Simulation summary

DFT (r2SCAN) gives ZnHg3Se4 (Amm2) an energy of formation of -0.3 eV per atom.
DFT-PBEsol gives Ca4SiGe (R-3m) (remark: doubtful) a hole mass (harmonic mean over directions) of 0.512 m_e.
DFT-PBEsol predicts that LaSeO3H (P2_1/m) (at the lattice parameters of LaSeO3F) has a calculated band gap of 2.6 eV.
DFT-PBEsol gives WCo3In2 (P4/mmm) a lowest optical phonon at the zone centre (negative if imaginary) of 80.81 cm⁻¹.
HSEsol gives BaZnAgSnGe (Imm2) a calculated band gap of 0.0 eV.
DFT (r2SCAN) gives Ge3Si (R3m) ((0001) biaxial strain, ε_∥ = +2%, ε_⊥ = 0) a mean distance to the nearest neighbour of 2.439 Å, a shortest distance from Si to its first shell of neighbours of 2.412 Å and a longest distance from Si to its first shell of neighbours of 2.457 Å.
r2SCAN+D4 predicts that Cd2Zn2SeTe3 (Cm) has a calculated band gap of 1.1 eV.
r2SCAN+D3(BJ) gives Hf2PtS5Se (P3m1) (+1% uniaxial strain along [1-100]) a volume of 22 Å³ per atom.
PET-OMAD-S (machine-learned potential) gives CsNaCdS2 (I-4m2) (remark: without LO-TO splitting) a top optical phonon of 291 cm⁻¹.
HISS gives La4SnSe3 (I4/mmm) a lowest optical phonon at the zone centre (negative if imaginary) of 69.44 cm⁻¹.
rVV10 predicts that HfZrPtTe6 (P3m1) has a volume of 30 Å³ per atom.
HSEsol predicts that Ge2SiC (P-4m2) has a density of states within about 0.2 eV of the Fermi level of 0.014 states/eV per atom.
DFT (r2SCAN) predicts that Cd6S2Te3Se (P1) has a density of 5.435 g/cm³, a mean distance to the nearest neighbour of 2.633 Å, a lattice constant a of 7.648 Å, a lattice constant b of 7.662 Å, a lattice constant c of 7.662 Å and a mean distance from the Cd site to its 4 nearest neighbours of 2.713 Å.
DFT (r2SCAN) gives Ti2N2O (Cmc2_1) a volume of 16 Å³ per atom.
r2SCAN+rVV10 gives K2ScSbTe4 (P2/m) a mean electron mass of 0.23 electron masses.
MACE-MPA-0 (machine-learned potential) gives In3BN3P (P3m1) (biaxially strained by -1% in the (11-20) plane) (remark: without LO-TO splitting) a top optical phonon of 747 cm⁻¹.
DFT-PBEsol predicts that Ga3AlAs2Bi2 (Cmm2) has a lowest optical phonon at the zone centre (negative if imaginary) of 39.47 cm⁻¹, a mean lattice thermal conductivity at 300 K of 9.678 W/(m K) and a mean lattice thermal conductivity at 300 K with a single isotope of each element of 9.738 W/(m K).
MACE-MPA-0 (machine-learned potential) predicts that Pb6STe5 (C2/m) has a bulk modulus of 39 GPa.
DFT (r2SCAN) predicts that Pd2Ga3 (P-3m1) has an energy of formation of -0.5 eV per atom.
rSCAN gives Ni2AuAl (P4/mmm) (on the lattice of Ni2AuGa) a mean Fermi velocity of 3.031 10⁵ m/s and a largest spin moment on one atom of 0.000 μB.
MS0 predicts that CsMg4As3 (P4/mmm) has a volume of 27 Å³ per atom.
HISS predicts that In6P5Sb (C222) (at the lattice parameters of In6P5As) has a calculated smallest direct gap of 1.450 eV. When In6P5Sb (alloy, F-43m) is measured, the band gap is 1.03 eV (film, 10 K, fit to optical absorption spectrum).
DFT (r2SCAN) gives Pb3GeTe8 (P422) an energy of formation of -0.2 eV per atom.
DFT-PBEsol gives GaAl4N5 (Imm2) a static permittivity of 9.